DFT results

Crystal & Symmetry & Case & Functional & Remark & Result & measured \\
\hline
GaInSc$_{2}$Y$_{4}$N$_{8}$ & #6 & - & DFT-PBEsol & doubtful: it includes the strain energy of another functional's geometry & energy of formation -1.40 eV per atom & - \\
chromium diboride & #194 & same cell size and shape as WB$_{2}$ & DFT-PBEsol & - & density of states within about 0.4 eV of the Fermi level 0.521 states/eV per atom; shear modulus (Hill average) 156.6 GPa; Young's modulus (Hill average) 340.7 GPa; elastic constant C11 392.7 GPa; elastic constant C12 44.76 GPa; elastic constant C13 9.94 GPa & unstrained CrB2 (P6/mmm): shear modulus 175 GPa (single crystal, 300 K, rectangular parallelepiped resonance), Young's modulus 540 GPa \\
Sb2Se2Te & - & sheet, +2.25% uniaxial strain in its plane, at right angles to a shortest lattice vector & r²SCAN+D4 & - & electron affinity 4.82 eV & - \\
Mg3Zr2O7 & Cmc21 & - & DFT-PBEsol & - & mean electron mass 2.67 electron masses & - \\
Si$_{3}$CGe$_{2}$ & #119 & - & DFT-PBEsol & - & lattice constant a 3.621 Å; lattice constant c 15.66 Å; density 3.904 g/cm³; mean distance to the nearest neighbour 2.191 Å & - \\
Zn$_{3}$SSe$_{2}$ & #156 & under uniaxial strain of +0.5% in the [1$\bar{1}$00] direction & PBE+D3(BJ) & - & hole mass (harmonic mean over directions) 0.276 m_e & - \\
magnesium zinc cadmium oxide (Mg$_{3}$Zn$_{2}$CdO$_{6}$) & #157 & - & DFT-PBEsol & - & bulk modulus 126 GPa & - \\
bismuth sulfide & - & two-dimensional (2D) nanosheet & HSE06@PBE & - & theoretical smallest direct gap 2.298 eV & - \\